Al5Ni2RuCo2 [P4mm, No. 99], -4.5% strain along the [001] axis, no transverse cell relaxation by DFT (PBEsol) -> avg. NN distance r_NN 2.445 Å, shortest Ru–X distance (X in the first shell) 2.480 Å, largest Ru–ligand distance in the first coordination shell 2.497 Å
Ni3CoHf4Ge4 [I-42m, No. 121] by DFT (PBEsol) -> DOS within ~0.4 eV of E_F 0.618 states/eV per atom
21H-SiC [P3m1] by DFT (PBEsol) -> V/N 10.3 A^3/atom [expt.: SiC (R3m): volume = 10.33 Å³/atom (diffraction)]
Mo2ZrS8 [C2/m, No. 12] by HSE06 hybrid DFT -> calculated bandgap 0.00 eV
CuPt5P [P4/mmm, No. 123] by DFT-LDA (remark: without LO-TO splitting) -> highest Γ-point phonon frequency 366 cm-1
RuCaSrBaO6 [F-43m, No. 216] by OFR2 (remark: not the ground state) -> formation energy from the elements -2.29 eV/atom
AlCoRuV [P4mm, No. 99], fixed VRuCoGa cell by DFT (PBEsol) -> DOS within ~0.2 eV of E_F 0.774 states/eV per atom, mean Fermi speed 1.738 10⁵ m/s, spin polarisation near the Fermi level 39.05 %, Hill shear modulus 107.9 GPa, E_Hill 278.3 GPa, elastic stiffness coefficient c11 329.0 GPa
Ca2Ir3As4 [P4mm], on the lattice of Ca2Co3As4 by BLYP -> DOS within ~0.2 eV of E_F 0.380 states/eV per atom